DFT results

crystal	space group	case	functional	remark	static dielectric constant	measured
SrThCl6	R-3	under +1.5% shear between [11-20] and [0001]	DFT (r2SCAN)	-	7.1	-
Na3Cu2AuC6	C2/m	-	DFT (PBEsol)	doubtful	7.3	-
LaHfNbO6	P-31c	+0.5% (0001) biaxial strain	r²SCAN+D3(BJ)-ATM	-	29.1	-
tetragonal yttrium oxyfluoride	P4/nmm	under +3% shear between [110] and [001]	DFT (PBEsol)	doubtful: the differences between the cells may be largely numerical noise or rounding	14.8	-
Mg2SnGeAs3P	P1	-	DFT (r2SCAN)	-	11.8	-
3C-aluminum nitride	-	-	DFT (PBEsol)	-	8.5	AlN (F-43m): static permittivity = 8.07 (film, from the ellipsometric dielectric function)
Li4OI2	I4/mmm	-	DFT (r2SCAN)	-	10.4	-
MgCdO2	I-42d	-	DFT (PBEsol)	doubtful	8.3	-
BeZnSe2	P-4m2	-	r²SCAN+D3(BJ)	-	8.5	-
RbKPdBr3Cl	Pm	-	DFT (PBEsol)	doubtful	5.5	-
HfSnGe2O8	Cmmm	-	DFT (PBEsol)	-	17.0	-
Na3LuO3	Pm-3m	-	DFT (PBEsol)	-	14.2	-